Computed values

monoclinic Cu2VO3(AsO4) (Cc) (temperature: 300) was studied in Boltzmann equation in the hybrid HSE06 (remark: without scattering by spins), where its mean lattice thermal conductivity at 300 K by the Boltzmann equation in HSE06 equals 1.89 W/(m K), its lattice thermal conductivity in its worst direction at 300 K by the Boltzmann equation in HSE06 equals 1.17 W/(m K) and its ratio of the best direction's lattice thermal conductivity to the worst's at 300 K by the Boltzmann equation in HSE06 equals 2.15.
HgBeTe2 (I-42d) was studied in strained cells' levels (r²SCAN, without spin-orbit coupling), where its holes' deformation potential equals 1.8 eV.
tetragonal PaAs2 (P4/nmm) was studied in r²SCAN+rVV10, where its ratio of the second-greatest to the greatest of the three principal plasma energies equals 1, its share of sunlight that a flat surface absorbs equals 47 %, its transmittance of daylight through a film 10 nm thick equals 16 %, its plasmonic quality −ε1/ε2 at 633 nm equals 0.00, its reflectance at 633 nm equals 53 % and its contrast of the reflectance between polarisations at 633 nm equals 0 points.
Within r²SCAN, the rhombohedral PbNb2O6 (0001) surface (R3m) is found to have a surface energy of 0.78 J/m².
HfGeTe3 (Pnma) was studied in r²SCAN+D4, where its formation energy equals -0.59 eV per atom.
Cu2MgSnSe4 (I-42m) was studied in r²SCANh, where its volume equals 23.9 Å³ per atom.
trigonal ordered CdTe0.8Se0.2 (P3m1) was studied in G0W0 with spin-orbit coupling, where its computed band gap equals 1.10 eV. Experiment gives CdTe0.8Se0.2 (alloy, F-43m) a band gap of 1.43 eV (photoluminescence).
orthorhombic InCl2 (Pnna) was studied in r²SCANh, where its computed band gap equals 3.77 eV.
monoclinic Mg2HfO4 (C2/m) was studied in Boltzmann equation in r²SCAN, where its share of the lattice thermal conductivity that is tunnelling between modes at 300 K by the Boltzmann equation in r2SCAN equals 2.25 %, its ratio of the best direction's lattice thermal conductivity to the worst's at 300 K by the Boltzmann equation in r2SCAN equals 1.93, its lattice thermal conductivity in r2SCAN at 300 K in the worst direction equals 9.00 W/(m K), its mean width of the phonons, as a share of their frequency, at 300 K by the Boltzmann equation in r2SCAN equals 1.93 % and its mean lattice thermal conductivity at 300 K by the Boltzmann equation in r2SCAN equals 13.44 W/(m K).
tetragonal Ir2Be2Al (P4/mbm) was studied in r²SCAN, where its density equals 12.55 g/cm³, its energy above competing phases equals 95 meV/atom, its cohesive energy equals 5.78 eV/atom and its states at Fermi level equals 0.30 per eV per atom.
The (102) surface of Cu2GaAlSe4 (I-4) was studied in r²SCAN, where its surface energy equals 0.51 J/m².
the monoclinic SrLaFeSnO6 (111) surface (Pc) was studied in r²SCAN+U, where its surface energy equals 1.26 J/m².
Within r²SCAN, with independent particles, tetragonal Zr3Ag4Zn2 (I4/mmm) is found to have a film's extinction coefficient k at 365 nm of 2.31 and a film's refractive index n at 365 nm of 2.21.
Within G0W0 from r²SCAN, orthorhombic SrMg2Pd (Cmcm) is found to have a lifetime of electrons at 2 eV by G0W0 of 4.9 fs, an inelastic mean free path of electrons at 2 eV by G0W0 of 1.7 nm, an inelastic mean free path of electrons at 5 eV by G0W0 of 0.6 nm, a lifetime of holes at 2 eV by G0W0 of 4.6 fs and an inelastic mean free path of holes at 2 eV by G0W0 of 2.2 nm.
Within r²SCAN, SrRuO4 (I41/a) is found to have a density of 4.80 g/cm³, an energy above competing phases of -2 meV/atom and a cohesive energy of 5.05 eV/atom.
Within r²SCAN+rVV10, tetragonal ordered Mg0.5Cd0.5Se (P-4m2) is found to have a density of 4.51 g/cm³, an energy above competing phases of 12 meV/atom and a cohesive energy of 3.22 eV/atom.
Within GGA-PBEsol, B2 NiAl (Pm-3m) (wavelength: 555, thickness: 200) is found to have a least plasma energy over polarisations of 7.23 eV, a ratio of the second-greatest to the greatest of the three principal plasma energies of 1, a reflectance at 555 nm of 40 %, a plasmonic quality −ε1/ε2 at 555 nm of 0.00, a lightness L* of 69.7 and a redness a* of -5.
Within r²SCAN, the cubic Sc6In2N (331) surface (Fm-3m) is found to have a work function of 3.57 eV.
Within evGW0 from r²SCAN, half-Heusler TiPtGe (F-43m) is found to have a least direct gap by evGW0 of 2.18 eV.
the rhombohedral Ba2PrSbO6 (11-20) surface (R-3) was studied in r²SCAN, where its surface energy equals 1.10 J/m².
orthorhombic Li2SiS3 (Cmc21) was studied in AMSET without the carriers' screening of phonons (r²SCAN's bands fitted to HSE06's, with spin-orbit coupling), where its mobility of holes at 600 K by AMSET equals 4 cm²/(V s), its peak power factor with holes at 600 K by AMSET equals 6.3 μW/(cm K²), its Seebeck coefficient with 10¹⁹ holes per cm³ at 600 K by AMSET equals 505 μV/K, its peak figure of merit with holes at 600 K for an assumed lattice equals 0.32, its mobility of holes at 600 K by AMSET along the second-best axis equals 3 cm²/(V s) and its rate at which polar phonons scatter holes in the pure crystal at 600 K equals 260.4 per ps.
Within r²SCAN, the cubic Ca3Ni4Si4 (411) surface (I-43m) (non-spin-polarized) is found to have a surface energy of 1.37 J/m².
rhombohedral LaPaS4 (R-3m) was studied in r²SCAN, where its volume equals 24.3 Å³ per atom.
tetragonal ErNiRh2B (P4/mmm) was studied in r²SCAN, quasi-harmonic to first order, where its mean linear thermal expansion at 300 K by r2SCAN equals 8.4 10⁻⁶/K, its mean linear thermal expansion from 300 to 1000 K by r2SCAN equals 9.2 10⁻⁶/K, its mean Grüneisen parameter at 300 K by r2SCAN equals 1.79 and its thermal pressure coefficient at 300 K by r2SCAN equals 4.75 MPa/K.